First-principles data

Within r²SCAN+rVV10, the (0 0 1) cotunnite-type SnCl2 surface is found to have an ionization energy of 6.63 eV. Experiment gives SnCl2 (Pnma) an ionisation energy of 6.6 eV (film, UPS).